{"compound": "GaB2N2P", "space_group": "#119", "system": "(110) biaxial strain, ε = -0.5%", "method": "SCAN", "atomic volume [Å^3/atom]": 9.5}
{"compound": "V2Al", "space_group": "#63", "system": "(010) biaxial strain, ε = +1%", "method": "r²SCAN", "atomic volume [Å^3/atom]": 13.9}
{"compound": "LaLuY2O6", "space_group": "#6", "system": "uniaxial strain ∥ [100]: -1%", "method": "r²SCAN", "atomic volume [Å^3/atom]": 14.0}
{"compound": "SrZrAg2Zn2", "space_group": "P-3m1", "method": "r²SCAN", "atomic volume [Å^3/atom]": 22.0}
{"compound": "Fr2Tl2IBr3", "space_group": "#6", "method": "GGA-PBEsol", "atomic volume [Å^3/atom]": 43.5}
{"compound": "As4S3O", "space_group": "#1", "method": "PET-OMAD-S+D3(BJ) (machine-learned potential)", "atomic volume [Å^3/atom]": 19.3}
{"compound": "Ta3As", "space_group": "#223", "experimental value": "Ta3As (C2/c): volume = 17.00 Å³/atom (diffraction)", "method": "GGA-PBEsol", "atomic volume [Å^3/atom]": 16.6}
{"compound": "hexagonal perovskite BaNiO3", "system": "(10-10) biaxial strain, ε = +0.75%", "experimental value": "unstrained BaNiO3 (P63/mmc): volume = 13.20 Å³/atom (diffraction)", "method": "optB86b-vdW", "atomic volume [Å^3/atom]": 13.2}
{"compound": "BaEu4La", "space_group": "#123", "method": "SevenNet-l3i5 (machine-learned potential)", "atomic volume [Å^3/atom]": 45.2}
{"compound": "ordered VMo0.5W0.5", "space_group": "#47", "method": "HSE", "atomic volume [Å^3/atom]": 14.3}
{"compound": "In2Sc3N5", "space_group": "R3m", "method": "r²SCAN", "atomic volume [Å^3/atom]": 14.9}
{"compound": "CuNiAuIn2", "space_group": "Cm", "method": "GGA-PBEsol", "atomic volume [Å^3/atom]": 17.1}
{"compound": "BaSrAg2Sb2", "space_group": "#164", "method": "r²SCAN", "atomic volume [Å^3/atom]": 30.2}
{"compound": "Ti2Ru3Al", "space_group": "#123", "system": "(001) biaxial strain, ε = +1.2%", "method": "SevenNet-l3i5 (machine-learned potential)", "atomic volume [Å^3/atom]": 14.5}
{"compound": "SrAgZnSi2", "space_group": "#119", "method": "WC", "atomic volume [Å^3/atom]": 19.1}
{"compound": "CsAgH2I4", "space_group": "#97", "method": "r²SCAN", "atomic volume [Å^3/atom]": 34.4}
{"compound": "ordered Cd0.6Hg0.4Se", "space_group": "#119", "system": "uniaxial strain ∥ [100]: -2%", "method": "Stillinger-Weber (force field)", "atomic volume [Å^3/atom]": 27.6}
{"compound": "ZrNiCuAl", "space_group": "F-43m", "system": "+0.75% biaxial strain in the (001) plane", "method": "r²SCAN", "atomic volume [Å^3/atom]": 14.5}
{"compound": "GaAl2BP4", "space_group": "#38", "method": "r²SCAN", "atomic volume [Å^3/atom]": 18.2}
{"compound": "Hf2TiS6", "space_group": "#164", "system": "(0001) biaxial strain, ε = -1%", "method": "MACE-MPA-0+D3(BJ) (machine-learned potential)", "atomic volume [Å^3/atom]": 20.4}
{"compound": "Pb3Sn3SeS5", "space_group": "#8", "system": "(100) biaxial strain, ε = +0.75%", "method": "HSE", "atomic volume [Å^3/atom]": 27.8}
{"compound": "NbCo3Al2", "space_group": "#123", "system": "pressurized to 20 GPa", "method": "HSE", "atomic volume [Å^3/atom]": 11.0}
{"compound": "ordered Ga0.75Al0.25As", "space_group": "#115", "method": "optB88-vdW", "atomic volume [Å^3/atom]": 23.6}
{"compound": "C15 TaV2", "space_group": "#227", "experimental value": "volume = 15.29 Å³/atom (diffraction)", "method": "GGA-PBEsol", "atomic volume [Å^3/atom]": 14.6}